Simulation summary

KLu2FeO6 (R-3) | rev-vdW-DF2+U | calculated band gap 1.0 eV
GaAlBP3 (Imm2) | HSEsol | calculated Eg^dir 1.483 eV | hole effective mass (harmonic mean over directions) 0.293 m_0
ditantalum pentoxide (Cmmm), started as P2/m | BEEF-vdW | energy relative to the Cmmm phase 0.00 meV/atom
Ru3WSi4 (R3) | SevenNet-l3i5 (machine-learned potential) | second-order elastic constant C44 52.29 GPa | Poisson's ratio from the Hill-averaged bulk and shear moduli 0.340 | vL (polycrystal) 5.270 km/s | polycrystalline shear wave velocity 2.596 km/s | Debye characteristic temperature from elastic data 363.5 K
ordered K0.25Rb0.75HPo (Imm2) | r²SCAN | enthalpy of formation -0.6 eV per atom
Ga5InAs6 (P31m), -3% uniaxial strain along [11-20] | MACE-MPA-0 (machine-learned potential) | strain energy Es 5.386 meV/atom | axial stress under uniaxial loading (tensile positive) -2.348 GPa
TaWSi2 (P-6m2) | SCAN | mean atomic volume 15 Å^3/atom
CdSr2Sb2 (Cmc2_1), on the lattice of Sr2MgSb2 | r²SCAN | calculated band gap 1.1 eV
BaSi2 (P6/mmm), +1% uniaxial strain along [11-20], other dimensions held | HSE (remark: without LO-TO splitting) | highest phonon wavenumber at q = 0 (without LO–TO splitting) 436 cm-1; vs observed: BaSi2 (orthorhombic, Pnma): highest zone-centre phonon = 486 cm⁻¹ (film, Raman microscopy)
TiV3 (Fm-3m) | GGA-PBEsol (remark: without LO-TO splitting) | highest phonon wavenumber at q = 0 (without LO–TO splitting) 247 cm-1
AlCdAgS3 (Cm) | SevenNet-0 (machine-learned potential) | VRH shear modulus G 17.11 GPa | E_Hill 46.54 GPa | Poisson's ratio from the Hill-averaged bulk and shear moduli 0.360 | vL (polycrystal) 4.372 km/s | polycrystalline shear wave velocity 2.046 km/s | Debye characteristic temperature from elastic data 240.2 K
ordered Cd0.125Zn0.875S0.5Se0.5 (P3m1) | GGA-PBEsol | Debye characteristic temperature from elastic data 288.2 K
Cd6TeS5 (Cm) | GLLB-SC | electron band mass 0.17 m_0
La4Ti3O12 (R-3), +2.4% biaxial strain in the (11-20) plane, other dimensions held | GGA-PBEsol (remark: without LO-TO splitting) | highest phonon wavenumber at q = 0 (without LO–TO splitting) 706 cm-1
BaSrAg2Se3 (Cm) | GGA-PBEsol | Γ-point frequency of the computational cell's topmost phonon branch 177.9 cm-1 | E_mix (ref. Ba2Ag2Se3 and Sr2Ag2Se3, both C2/m) 7.672 meV/atom
Sr2NaAsO (P4/mmm) | GGA-PBEsol | bulk modulus K 53 GPa
Co4Fe3Ge (P4/mmm) | r²SCAN | calculated band gap 0.0 eV
AgKO2 (C2/c), +1% biaxial strain in the (001) plane | AM05 | mean atomic volume 20 Å^3/atom
silver tetrachloroaurate (C2/c), +1% biaxial strain in the (001) plane | r2SCAN+D3(BJ) (remark: without LO-TO splitting) | highest phonon wavenumber at q = 0 (without LO–TO splitting) 348 cm-1
Pb3Se2Te (P2_1/m) | GGA-PBEsol | mean atomic volume 30 Å^3/atom
half-Heusler PtTiGe, +1.5% biaxial strain in the (110) plane | HSE | calculated Eg^dir 2.409 eV
BaLaPt4 (F-43m), on the lattice of CaLaPt4 | LDA (VWN) | density of states N(E) averaged over approximately EF ± 0.2 eV 0.640 states/eV per atom
RuMoCr (Imma) | HSE | bulk modulus K 285 GPa
Ag2LuYSr2Se6 (Cm) | SevenNet-l3i5 (machine-learned potential) | mean atomic volume 26 Å^3/atom